DFT results

We ran PBE on rhombohedral ordered Sc0.5In0.5N [R-3m, rhombohedral] and found that its hole effective mass m_h* harmonically averaged over directions is 0.426 mₑ, its Voigt–Reuss–Hill shear modulus is 100.5 GPa, its isotropic Young's modulus in the Voigt–Reuss–Hill (VRH) scheme is 253.8 GPa, its C11 is 356.8 GPa and its C12 is 103.3 GPa.
When the (111) surface of PdSb2 [Pa-3] (11.2 Å film) is calculated with PBE, the N(E) within ~0.4 eV of E_F is 0.446 states/eV per atom.
We ran MACE-MPA-0 (machine-learned potential) on monoclinic Al3NPSb [Cm, monoclinic] (remark: doubtful: it relaxed to a cell whose proportions differ from the given one's by over 8%) and found that its softest optical mode frequency at q = 0 (negative if unstable) is 98.21 cm⁻¹.
We ran r2SCAN on LaCuSb2 [P4/nmm] and found that its N(E) within ~0.4 eV of E_F is 0.270 states/eV per atom.
We ran PBE0@PBE on the (100) surface of CsCNS [Pnma] (7.9 Å film) and found that its VBM depth below vacuum is 6.55 eV.
We ran PET-OMat-S (machine-learned potential) on rhombohedral ordered Cd0.5Zn0.5Te(11-20) [R3m, rhombohedral] (4.5 Å thick) and found that its specific surface energy is 0.15 J m-2.
When L12 Fe3Pt(111) [Pm-3m, cubic] (6.5 Å thick) is calculated with vdW-DF-cx, the E_vac − E_F is 4.72 eV.
We ran PBEsol on trigonal Cd6S5Se [P3m1, trigonal] and found that its lattice parameter a is 4.158 Å and its length of lattice vector c is 20.33 Å.
When tetragonal Mg4Ir10CoNiB4 [P4/m, tetragonal] is calculated with r2SCAN+rVV10, the calculated band gap is 0.00 eV.
We ran PBEsol on a neutral Sn-on-Se antisite defect (site 4 of 4) in monoclinic Pb4SnSe4Te [Cm, monoclinic] (30-atom simulation cell) and found that its calculated HOMO-LUMO gap is 0.000 eV.
We ran PBE on tetragonal HfNi2Si2(100) [I4/mmm, tetragonal] (7.5 Å thick) and found that its mean NN distance is 2.360 Å, its geometric slab thickness excluding atomic radii is 6.074 Å and its minimum interatomic distance is 2.234 Å.
When β-copper tetraiodomercurate(101) (5.6 Å thick) is calculated with LDA, the conduction band minimum below the vacuum level is 4.25 eV.
We ran MACE-MPA-0 (machine-learned potential) on Ge2TeS [Pm] and found that its V/N is 25.2 A^3/atom.
Measurements on the (110) surface of InSb (F-43m) find an ionisation energy of 4.77 eV (single crystal, (110) face, photoelectric threshold). We ran optB88-vdW on zinc blende indium monoantimonide(110) [F-43m, cubic] (13.8 Å thick) and found that its VBM depth below vacuum is 4.53 eV.
We ran PBE+D3(BJ) on a 2D sheet of rhombohedral indium(II) telluride [R3m, rhombohedral] (2-layer-thick film) and found that its VBM depth below vacuum is 4.99 eV.
When MgO (Fm-3m) is measured, the electron affinity is 1 eV. When the (10-10) surface of wurtzite MgO [P63mc] (8.6 Å film) is calculated with LAK, the conduction band minimum below the vacuum level is 2.44 eV.
Measurements on NaBH4 (Fm-3m) find a formation enthalpy of -189 kJ/mol (298 K). When β-sodium tetrahydridoborate [P42/nmc, tetragonal] is calculated with PET-OMat-S (machine-learned potential), the heat of formation is -0.35 eV per atom.
When orthorhombic BaScO2I [Cmcm, orthorhombic] is calculated with HSEsol, the calculated minimum direct energy gap is 4.069 eV.
When monoclinic In2Al2PAs3(010) [Cm, monoclinic] (8.2 Å thick) is calculated with PBEsol, the mean NN distance is 2.446 Å, the geometric slab thickness excluding atomic radii is 6.931 Å and the minimum interatomic distance is 2.342 Å.
In the lab, H4MnO2Cl2 (C2/m) shows a = 7.406, b = 8.803, c = 3.688 Å (298 K, X-ray powder diffraction, on the paper's own axes). We ran PBEsol on monoclinic H4MnO2Cl2 [C2/m, monoclinic] (remark: not the ground state) and found that its lattice parameter a is 7.557 Å, its cell parameter along the b axis is 8.509 Å and its length of lattice vector c is 3.673 Å.
We ran MACE-MPA-0 (machine-learned potential) on alpha-cristobalite-like carbon dioxide(100) (10.2 Å thick) and found that its specific surface energy is -0.57 J m-2.
We ran MACE-MPA-0 (machine-learned potential) on Ba2SrTi3O9 [Cmmm] and found that its heat of formation is -3.24 eV per atom.
When rhombohedral perovskite cesium tribromogermanate(11-20) (8.0 Å thick) is calculated with PBE+D3, the calculated band gap is 2.59 eV.
We ran PBE on the (11-20) surface of CdHgSTe [P3m1] (4.5 Å film) and found that its specific surface energy is 0.07 J m-2.